Calculated properties

KSbO₂ (space group C2/c, monoclinic) / r2SCAN / highest zone-centre vibration of the computed cell 612.8 cm⁻¹
SrMgLa₂ intermetallic (space group Fm3̄m, cubic) / r2SCAN / density of states within about 0.2 eV of the Fermi level 0.935 states/eV per atom / mean Fermi velocity 3.643 10⁵ m/s / Drude plasma energy (mean over directions) 3.028 eV / resistivity times mean free path, ρλ (mean over directions) 20.88 10⁻¹⁶ Ω m²
Cs2KPdCl5F (space group Cm), on the lattice of Rb2KPdCl5F / PBEsol (remark: without LO-TO splitting) / highest zone-center phonon 472 cm⁻¹
Ca₄Po₃Te (space group Pm3̄m, cubic) / r2SCAN / lowest optical phonon at the zone centre (negative if imaginary) 43.16 cm⁻¹ / mean electronic relative permittivity 6.545 / long-wavelength refractive index (mean over directions) 2.558 / birefringence (extraordinary less ordinary index) 0.000
TiNbAl intermetallic (space group P6₃/mmc, hexagonal) / PBEsol / lowest optical phonon at the zone centre (negative if imaginary) 116.6 cm⁻¹ / resistivity from phonons at 300 K (in the basal plane) 32.56 μΩ cm / resistivity from phonons at 300 K (along c) 20.13 μΩ cm / electron-phonon coupling constant λ 0.249 / electrons' mean free path at 300 K 7.835 nm
gallium monoselenide (space group C2/m, monoclinic) / LDA / volume 24 Å³ per atom; vs lab value: GaSe (P63/mmc): volume 24.13 Å³/atom (diffraction)
ordered MgS₀.₂Se₀.₈ (space group I4/mmm, tetragonal), biaxial ε_∥ = -1.5%, (001) plane / r2SCAN / volume 20 Å³ per atom
TiNb3S8 (space group R3m) / rVV10 / calculated band gap 0.0 eV
Pd₂Si₃ (palladium silicide) (space group P6₃/mmc, hexagonal) / PBEsol / volume 16 Å³ per atom
Al₃GaN₃As (space group Pm, monoclinic), -0.8% strain applied along the [100] axis / r2SCAN (remark: without LO-TO splitting) / highest zone-center phonon 729 cm⁻¹
K2NiF4-type caesium tetrachlorocadmate / HSE06 / calculated smallest direct gap 4.955 eV
Y₄MgAg intermetallic (space group P4/mmm, tetragonal) / AM05 / density of states within about 0.2 eV of the Fermi level 1.655 states/eV per atom
zirconium(IV) molybdate (space group C2/c, monoclinic) / r2SCAN / shortest distance from Mo to its first shell of neighbours 1.681 Å / longest distance from Mo to its first shell of neighbours 2.051 Å
t-lanthanum orthoniobate, +3% strain applied along the [001] axis / r2SCAN / lowest optical phonon at the zone centre (negative if imaginary) 81.82 cm⁻¹ / mean electronic relative permittivity 4.274 / long-wavelength refractive index (mean over directions) 2.067 / birefringence (extraordinary less ordinary index) -0.046; vs lab value: unstrained LaNbO4 (fergusonite, C2/c): refractive index 2.094 (single crystal, middle principal value)
Tl4BiSb3 (space group I4/mmm) / r²SCAN+D3(BJ) (remark: doubtful: it relaxed to a cell whose proportions differ from the given one's by over 8%) / volume 30 Å³ per atom
ordered Hf₀.₅Zr₀.₅GeO₄ (space group I4̄, tetragonal) / BEEF-vdW / electron effective mass 0.86 electron masses